- zinc fluorotitanate (Fm-3m), P = 16 GPa: HSE volume 13.0 Å³ per atom
- AuMgCaSi2 (I-4m2): r²SCAN volume 19.3 Å³ per atom
- ordered InAl0.5Ga0.5Se3 (P1), uniaxial [001] strain of +0.75%: SevenNet-0 (machine-learned potential) volume 28.5 Å³ per atom
- NbTaTiN3 (P3m1): r²SCAN volume 10.3 Å³ per atom
- Ni4Co15Fe (P4/mmm), P = 5 GPa: r²SCAN volume 10.5 Å³ per atom
- ReBaF6 (R-3m): GGA-PBEsol volume 14.7 Å³ per atom
- Ti5SnSi2 (I4/mcm): SevenNet-0 (machine-learned potential) volume 16.8 Å³ per atom
- ZnPt3Sb2 (Cmcm): GGA-PBEsol volume 19.1 Å³ per atom
- V5Nb (P-3m1), uniaxial [0001] strain of -2%: GGA-PBEsol volume 13.7 Å³ per atom
- Co5PtAl6 (Cmmm): r²SCAN volume 11.9 Å³ per atom
- Zr3S2Se2Te2 (P-3m1), -1% biaxial strain in the (0001) plane: r²SCAN+D3(BJ) volume 25.9 Å³ per atom
- W4TaZrNb2Si4 (Amm2): optB88-vdW volume 15.9 Å³ per atom
- Fe2Ca3O5Br2 (I4/mmm), (001) plane strained biaxially by -4.5%: r²SCAN+D3(BJ) volume 14.9 Å³ per atom
- Al2Te2ClBr (Cm): r²SCAN+D3(BJ) volume 32.2 Å³ per atom
- C6H11AuCl2S3 (P212121), uniaxial [001] strain of -1%: PET-OMat-S+D3(BJ) (machine-learned potential) volume 12.0 Å³ per atom; vs observed: unstrained C6H11AuCl2S3 (P212121): volume = 12.50 Å³/atom (173 K, diffraction)
- cubic tantalum monocarbide: PET-OMAD-S (machine-learned potential) volume 10.9 Å³ per atom; vs observed: volume = 11.04 Å³/atom (diffraction)
- Zn3Ir2Y (P6/mmm): vdW-DF-cx volume 16.5 Å³ per atom
- Mo4W3 (Fmm2): GGA-PBEsol volume 15.5 Å³ per atom
- Pb2MnGa2O6 (R-3m), at 5 GPa: r²SCAN volume 13.4 Å³ per atom
- NiRhSr2Si2 (P-4m2): vdW-DF3-opt2 volume 22.9 Å³ per atom
- MgCo2 (Fd-3m), spins parallel: GGA-PBEsol volume 12.7 Å³ per atom
- MoNb5 (P-3m1): MACE-MPA-0 (machine-learned potential) volume 17.7 Å³ per atom
- TaLaBa2O6 (C2/m): GGA-PBEsol volume 15.8 Å³ per atom
- Ni3Mg2Si (R-3m), uniaxial [0001] strain of -3%: TM volume 12.6 Å³ per atom